[PW91] TiCoCuAl in P4mm, no. 99: average DOS within approximately ±0.2 eV of the Fermi level = 0.680 states/eV per atom, mean Fermi velocity ⟨vF⟩ = 2.965 10⁵ m/s, isotropically averaged Drude plasma energy = 4.191 eV, Drude plasma frequency for light polarized in the basal plane = 4.432 eV, Drude plasma frequency for light polarized along c = 3.660 eV, direction-averaged ρλ = 11.09 10⁻¹⁶ Ω m²
[r2SCAN meta-GGA] CaPd₂P₂ in I4/mmm, no. 139: average DOS within approximately ±0.2 eV of the Fermi level = 0.354 states/eV per atom
[DFT (PBEsol)] Nb₃Ag in Cmmm, no. 65, on the lattice of Mo3Ag: mean NN distance = 2.692 Å, avg. 1NN shell distance (Nb site) = 2.870 Å
[DFT (PBEsol)] NbN in Fm-3m: volume = 10 Å^3/atom; vs experimental value: volume = 10.57 Å³/atom (diffraction)
[DFT (PBE)] zinc-blende SiGe in F-43m, -0.8% biaxial strain in the (001) plane: lowest optical phonon frequency at Γ (imaginary shown as negative) = 402.8 1/cm
[PW91] zinc oxide in F4̄3m, no. 216, -0.75% biaxial strain in the (001) plane: calculated direct band gap = 0.711 eV; vs experimental value: unstrained ZnO (zinc blende, F-43m): band gap = 3.27 eV
[PET-OMat-S (machine-learned potential)] GaInN₂ in P3m1, no. 156: mean κ_lat (T = 300 K) = 53.77 W m-1 K-1, κL (⊥ c, 300 K) = 60.78 W m-1 K-1, lattice thermal conductivity in the c direction at room temperature = 39.77 W m-1 K-1, average lattice thermal conductivity of the isotopically pure crystal at room temperature = 56.19 W m-1 K-1
[GLLB-SC] vacancy-ordered double perovskite cesium hexachlorostannate: electron band mass = 0.67 m_0
[DFT (PBE)] antiperovskite Ca₃NSb: harmonic mean of the directional hole effective masses = 0.165 m_0
[DFT (PBE)] MgCu2-type SrAl₂: volume = 24 Å^3/atom
[r2SCAN meta-GGA] rock-salt sodium bromide in Fm3̄m, no. 225: harmonic mean of the directional hole effective masses = 1.014 m_0
[DFT (PBEsol)] WSiC₂ in P3m1, no. 156: bulk modulus = 240 GPa